Benchmark for double perovskite Ba2MnMoO6

### Volume
| source | value | notes |
|---|---|---|
| PBE+U | 14.15 Å³/atom | calculated |
| r²SCAN | 13.7 Å³/atom | calculated |
| MS2 | 13.61 Å³/atom | calculated |
| PET-OMat-S (machine-learned potential) | 14.24 Å³/atom | calculated |
| r2SCAN+U+rVV10 | 13.63 Å³/atom | calculated |
| GGA-PBE | 13.84 Å³/atom | calculated |
| HSE06 | 13.65 Å³/atom | calculated |
| MACE-MPA-0 (machine-learned potential) | 14.47 Å³/atom | calculated |
| r2SCAN+U | 13.79 Å³/atom | calculated |
| measured | 13.69 Å³/atom | diffraction |
| measured | 13.62 Å³/atom | diffraction |

### Lattice constant a
| source | value | notes |
|---|---|---|
| GGA-PBE | 8.211 Å | calculated |
| r²SCAN | 8.187 Å | calculated |
| PBE+U | 8.271 Å | calculated |
| measured | 8.182 Å | rock-salt-ordered double perovskite |
| measured | 8.168 Å | diffraction |
| measured | 8.163 Å | 1.5 K, high-resolution neutron powder diffraction |

### Néel temperature
| source | value | notes |
|---|---|---|
| r2SCAN+U | 11 K | calculated |
| measured | 9.37 K | for Mn, of the Mn moments, though 7.9 K by muon spin relaxation, by neutron diffraction, on a powder |